Simulation summary

compound & symmetry & system & functional & remark & result & experiment \\
\hline
CdI2-type stannic selenide & - & - & PBE & - & average volume per atom 30 A^3/atom & volume = 25.73 Å³/atom (diffraction) \\
jeppeite (potassium hexatitanate) & - & r2SCAN-optimized structure & HISS & - & calculated E_gap 5.2 eV & band gap = 3.5 eV (powder) \\
carobbiite (potassium fluoride) & - & r2SCAN-optimized structure & HSE06 & on the structure from r²SCAN & electronic dielectric constant 1.89 & electronic permittivity = 1.85 \\
SrZrO3 & Pnma & - & r2SCANh & - & average volume per atom 14 A^3/atom & volume = 13.79 Å³/atom (diffraction) \\
CsCl-type caesium iodide & Pm-3m, No. 221 & based on the r²SCAN-rVV10 crystal structure & HISS & - & calculated E_gap 5.3 eV & band gap = 6.0 eV (approximate, undoped) \\
triclinic cupric tungstate & P-1, No. 2 & - & rev-vdW-DF2 & - & local spin moment on Cu 0.55 μB & ordered moment = 0.67 μB (triclinic cuproscheelite, for Cu) \\
orthorhombic Ba3P3O10Cl & Pca21, No. 29 & - & PBE+D3 & - & average volume per atom 17 A^3/atom & volume = 16.64 Å³/atom (293 K, diffraction) \\
C14 ScMn2 & P63/mmc, No. 194 & - & HSEsol & - & formation energy from the elements 0.0 eV per atom & - \\
tetragonal La3Si2 & P4/mbm, No. 127 & - & vdW-DF-cx & - & magnetic moment per atom 0.0 μ_B/atom & - \\
monoclinic KSb & P21/c, No. 14 & based on the r²SCAN-rVV10 crystal structure & r2SCAN+rVV10 with independent particles and HSE06's gap, where absorption reaches 1 per μm & - & calculated optical bandgap (Eg^opt) 1.35 eV & band gap = 0.9 eV \\
Nd2Zr2O7 & Fd-3m & - & RPBE & - & longitudinal elastic wave velocity 6.56 km/s; shear-wave speed 3.70 km/s; θD 502 K & Debye temperature = 514 K (pyrochlore, powder, calorimetric, heat capacity) \\
zircon-type lutetium vanadate & - & - & PBE & - & formation energy from the elements -3.0 eV per atom & - \\